Calculated properties

[PBEsol] intermetallic PdFePtNi (Pmmm): magnetic moment per atom = 1.17 μB/atom
[mBJ] Sn2Pb2S2TeSe (Pm), superlattice with 1/1 periodicity (remark: doubtful): electron effective mass m* = 0.23 m₀
[MACE-MPA-0 (machine-learned potential)] Hf2GeSiO8 (Cmmm): shear modulus (VRH average) = 115.6 GPa, VRH-averaged elastic modulus E = 293.4 GPa, highest phonon frequency at q = 0 for the cell used in the calculation = 802.2 cm⁻¹, Poisson's ratio (Voigt–Reuss–Hill average) = 0.269, longitudinal sound velocity vl (polycrystalline) = 6.943 km s⁻¹, isotropic aggregate VS = 3.901 km s⁻¹
[PBEsol] ordered Hf0.5Ti0.5B (Pmc21): ΔHf = -0.82 eV per atom
[HSE06@PBE] lead hafnium zirconium oxide (Pb2HfZrO6) (P4mm), superlattice with 1/1 periodicity (remark: doubtful: the step to a band edge, which was taken from another method's bands, may not hold here): calculated band gap = 3.41 eV
[HSE03] MoWSe2S2 (P3m1), superlattice with 4/4 periodicity: calculated band gap = 0.92 eV [experimental value: MoWSe2S2 (alloy, P63/mmc): optical gap = 1.74 eV (nanostructure, UV-Vis absorbance)]
[PET-OMAD-S (machine-learned potential)] lithium indium antimonide (Li2InSb) (P4/mmm): V/N = 19.7 Å³ per atom
[r2SCAN] Cr (Im-3m): DOS within ~0.4 eV of EF = 0.659 states/eV per atom, polarization-averaged intraband plasma energy = 7.210 eV, ρ × λ (directional average) = 6.096 10⁻¹⁶ Ω m²
[PET-OMat-S (machine-learned potential)] intermetallic Co2PdPtNi2 (P3m1), superlattice with 2/2 periodicity: ΔHf = 0.03 eV per atom
[MS2] Li4Hf2TaV (Pmm2), 1 + 1 superlattice: DOS within ~0.4 eV of EF = 0.766 states/eV per atom
[PET-OMat-S (machine-learned potential)] indium aluminum antimonide (In2AlSb3) (P3m1): V/N = 34.3 Å³ per atom
[PBEsol] intermetallic FeMnPdNi (Pmmm): magnetic moment per atom = 1.76 μB/atom